Computed values

* delta-GaSe in #186: PBE+D3(BJ) volume 24.6 Å³ per atom; vs observed: volume 24.41 Å³/atom (diffraction)
* LiPd4Au2Cd in #47: rSCAN calculated energy gap 0.00 eV
* Li3CuV4O12 in #5: DFT-r2SCAN largest local spin magnetic moment μ_spin 0.000 μB
* Ga2LuAlO6 in #146, +2% [0001] uniaxial strain: DFT-PBE direction-averaged hole mass mh (harmonic mean) 2.142 m_e, strain energy 2.733 meV per atom, σ (uniaxial, tension positive) 4.307 GPa
* Cu2InGaO4 in #164: DFT-r2SCAN B0 152 GPa
* Sr5Mn2BiO10 in #139: PBE+U calculated Eg sampled on the k-grid (possibly larger than the full-zone gap, set to 0 when less than 0.1 eV) 0.00 eV
* NaCl-type KI: DFT-PBE calculated energy gap 3.85 eV; vs observed: band gap 6.34 eV
* PbZrO2Se in P4/mmm, on the lattice of BaZrO2Se: DFT-PBE B0 85 GPa
* Zn3SiO5 in #129: DFT-PBE conduction-band effective mass 0.27 m_e
* YAgTi2O6 in #31: SevenNet-0 (machine-learned potential) B0 140 GPa
* PbBr4 in #215: rev-vdW-DF2 volume 36.0 Å³ per atom
* Mg6LuHf in #187: PET-OMAD-S (machine-learned potential) lowest Γ-point phonon frequency excluding acoustic modes (imaginary reported as negative) 58.68 cm^-1
* WNiSi in Amm2: CHGNet 0.3.0 (machine-learned potential) volume 12.5 Å³ per atom
* wurtzite InN in P63mc, +1.5% biaxial strain in the (0001) plane: DFT-PBE strain energy 4.839 meV per atom, avg. in-plane stress (+ = tension) 3.430 GPa
* V6GaGe in #200, ε_biax = +2% in the (001) plane, all other strains zero: DFT-PBEsol DOS within ~0.2 eV of EF 1.671 states/eV per atom, largest local spin magnetic moment μ_spin 0.000 μB, avg. in-plane stress (+ = tension) 7.201 GPa
* NbW3S8 in #6: r2SCAN+D3(BJ) ⟨d⟩ from the S site to its 3 NNs 2.445 Å
* Mo2FeB2 in P4/mbm, -1% uniaxial strain along [100]: SCAN DOS within ~0.2 eV of EF 0.461 states/eV per atom, spin polarisation of the electronic states near the Fermi level 0.49 %, largest local spin magnetic moment μ_spin 2.028 μB
* LiAu2 in P-3m1, +3.6% biaxial strain in the (0001) plane, other dimensions held: SevenNet-l3i5 (machine-learned potential) lowest Γ-point phonon frequency excluding acoustic modes (imaginary reported as negative) 39.89 cm^-1
* Ti2NbMoS8 in #156: optB88-vdW (remark: doubtful: it includes the strain energy of another functional's geometry) formation enthalpy -1.22 eV atom⁻¹
* ordered MoSe1.75Te0.25 in #6: SevenNet-0+D3(BJ) (machine-learned potential) (remark: without LO-TO splitting) highest optical phonon frequency at Γ 346 cm^-1
* CoPt2NiAl4 in #38, (001) biaxial strain, ε = +1.5%: PET-OMat-S (machine-learned potential) strain energy 4.041 meV per atom, avg. in-plane stress (+ = tension) 3.367 GPa
* ordered AlSe0.5S0.5 in #187: MACE-MPA-0+D3(BJ) (machine-learned potential) formation enthalpy -0.77 eV atom⁻¹
* xenotime-type ScPO4: DFT-PBEsol a-axis length 6.585 Å, c 5.787 Å, volumetric mass density 3.704 g/cm3, average nearest-neighbor distance ⟨dNN⟩ 1.646 Å, shortest Sc–X distance (X in the first shell) 2.152 Å, longest Sc–neighbour distance in the first coordination sphere 2.251 Å; vs observed: a = 6.589, c = 5.806 Å (pretulite), density 3.7 g/cm³ (tetragonal)
* SnGeSSe3 in #6, (001) biaxial strain, ε = +0.8%: PBE+D3(BJ) longest Ge–neighbour distance in the first coordination sphere 2.627 Å, ε⊥ (normal to the (001) plane) -1.120 %